Q: What does DFT-PBE give for v$_{N}^{×}$ in HfTaCN in #160 (supercell size: 28 atoms, reference: pure elements) (remark: doubtful: it includes the strain energy of another functional's geometry)?
A: The formation energy is 2.63 eV.

Task: estimate the DFT-PBEsol result for BPSO3 in P1.
Answer: E$_{f}$ -1.81 eV/atom

Q: What does rev-vdW-DF2 give for an ultrathin sheet of BiPTa$_{2}$O$_{4}$S$_{4}$ in #8 (1 layer thick) (remark: doubtful)?
A: The IP is 6.56 eV.

Task: estimate the DFT-PBEsol result for TaSiC$_{2}$(11-20) surface in #156 (t$_{film}$ = 4.8 Å).
Answer: surface energy per unit area 2.30 J/m²

Q: What does DFT-PBEsol give for BaAsBr(010) surface in #9 (t$_{film}$ = 4.9 Å) (remark: doubtful: the cells may differ in a second way, such as a distortion that only some of them made, so their differences needn't come from the stated change)?
A: The surface energy per unit area is -0.13 J/m².

Q: What does DFT-PBEsol give for B27-titanium monoboride(010) surface (t$_{film}$ = 9.1 Å)?
A: The average nearest-neighbour interatomic distance is 2.024 Å, the vertical distance between the film's topmost and bottommost nuclei is 7.685 Å and the minimum nearest-neighbour distance is 1.714 Å.

Task: estimate the PBE0@PBE result for an ultrathin sheet of α-tellurium(I) iodide in #2 (1 layer thick).
Answer: theoretical E$_{g}$^dir 2.207 eV
Experiment gives bulk TeI (α, P-1) a band gap of 1.32 eV (single crystal, 300 K, direct, optical absorption).

Q: What does LAK give for CsSrBr3 in Cm?
A: The E$_{f}$ is -2.41 eV/atom.

Q: What does DFT-PBEsol give for InAlN$_{2}$(11-20) surface in #156 (t$_{film}$ = 9.9 Å)?
A: The surface energy per unit area is 1.47 J/m².

Q: What does HSE06@PBE give for an ultrathin sheet of BiSbSe$_{2}$Te in #166 (3-layer-thick film)?
A: The theoretical E$_{g}$^dir is 0.795 eV.
In experiments on bulk BiSbSe2Te (tetradymite solid solution, R-3m), the band gap is 0.3 eV (77 K, scanning tunneling spectroscopy).

Q: What does HSEsol give for Al3As2Sb in I-4m2?
A: The theoretical VBM–CBM gap is 1.74 eV.

Task: estimate the DFT (LDA) result for PbGeCSi in P3m1.
Answer: V/N 18.6 Å3/atom